First-principles data

Crystal & Space group & System & experimental value & Functional & Remark & Calculated band gap [eV] \\
\hline
WS2 & - & atomically thin sheet & - & revPBE & - & 1.76 \\
CuAu-ordered InGaP2 & P-4m2 & - & In0.5Ga0.5P (alloy): band gap 1.99 eV (13 K, direct) & TASK & - & 2.12 \\
Ba2F2ClI & P4mm & under uniaxial strain of +1% in the [110] direction & - & HSE06@PBE & - & 5.52 \\
willemite-II Si3N4 & I-43d & - & Si3N4 (amorphous): band gap 5.0 eV (stoichiometric) & HSE06@PBE & - & 5.50 \\
tetragonal ZrOS & - & under uniaxial strain of +1% in the [110] direction & - & r2SCAN meta-GGA & - & 1.21 \\
SnGe & C2/m & +4.5% biaxial strain in the (010) plane & - & DFT-LDA & - & 0.00 \\
Sn3SeTe2 & P-3m1 & - & - & HSE06@PBE & doubtful: the step to a band edge, which was taken from another method's bands, may not hold here & 0.00 \\
NaS2 & I-42d & - & - & PBE+D3(BJ) & - & 1.89 \\
Ba2In2O5 & Ima2 & - & optical gap 2.94 eV (at an unstated temperature, by diffuse reflectance spectroscopy, on a polycrystal) & GGA-PBE & - & 0.89 \\
Mg3CdZn4O8 & Pm & - & - & r2SCANh & - & 2.22 \\
ZnGeO2 & Cmc21 & - & - & GGA-PBE & - & 1.32 \\
Cr3Si-type Mo3Si & - & ε_biax = -1% in the (110) plane & unstrained Mo3Si (Pm-3n): band gap 0 eV (a metal, no gap) & SCAN & - & 0.00 \\